Simulation summary

At the DFT (PBE) level, the (11-20) ordered Ga0.5Al0.5Sb surface (space group R3m) (6.6 Å slab) shows an E_vac − E_CBM of 4.67 eV.
At the DFT-LDA level, a two-dimensional (2D) nanosheet of 1T-GeI2 (2-layer slab) shows an E_vac − E_CBM of 3.90 eV.
According to DFT (PBE), the (1 1 0) cubic InN surface (10.6 Å slab) has an E_vac − E_CBM of 4.56 eV. Experiment gives InN (P63mc) an electron affinity of 5.8 eV.
According to rev-vdW-DF2, a two-dimensional (2D) nanosheet of TlGaSeTe (space group R3m) (2-layer slab) (remark: doubtful) has an E_vac − E_CBM of 4.19 eV.
At the DFT (PBEsol) level, the (11-20) ordered ZnS0.6Se0.4 surface (space group R3m) (5.8 Å slab) shows an E_vac − E_CBM of 3.55 eV.
At the rSCAN level, the (110) surface of zinc-blende CdS (space group F-43m) (8.4 Å film) shows an E_vac − E_CBM of 4.33 eV. Measurements on CdS (P63mc) find an electron affinity of 4.5 eV (approximate value).
According to PBE+D3(BJ), the (11-20) GaAlO3 surface (space group R3c) (4.9 Å slab) has an E_vac − E_CBM of 4.56 eV.
At the DFT-LDA level, the (1 1 0) zinc-blende ZnSe surface (space group F-43m) (7.9 Å slab) shows an E_vac − E_CBM of 3.94 eV. When the (110) surface of ZnSe (F-43m) is measured, the electron affinity is 4.12 eV ((110) face, photoemission ionisation energy minus band gap).
At the DFT (PBEsol) level, the (10-10) ordered Cd0.5Mg0.5O surface (space group R-3m) (5.4 Å slab) shows an E_vac − E_CBM of 3.84 eV.
According to RPBE, the (1 0 0) In3Ga2P3As2 surface (space group Imm2) (4.1 Å slab) has an E_vac − E_CBM of 3.61 eV.
At the DFT (PBE) level, the (1 0 0) Sr2HfTiO6 surface (space group I4/m) (11.2 Å slab) shows an E_vac − E_CBM of 2.94 eV.
At the DFT (PBEsol) level, the (11-20) GaInAsBi surface (space group R3m) (4.5 Å slab) shows an E_vac − E_CBM of 3.56 eV.
At the rev-vdW-DF2 level, a two-dimensional (2D) nanosheet of SnGeSeTe (space group Pm) (1-layer-thick film) (remark: doubtful) shows an E_vac − E_CBM of 4.36 eV.
At the PBE+D3(BJ) level, a sheet of HfS2 (space group P63mc) (4 layers) (remark: doubtful) shows an E_vac − E_CBM of 5.18 eV.
According to DFT (PBEsol), a (11-20)-oriented film of ordered In0.5Ga0.5N (ca. 8 Å thick, in the ordered crystal's own setting, outermost In sites occupied by Y) has an E_vac − E_CBM of 2.10 eV.
According to PBE0@PBE, a (001) film of SnSe (about 12 Å thick, with S for the outermost Se) has an E_vac − E_CBM of 3.12 eV.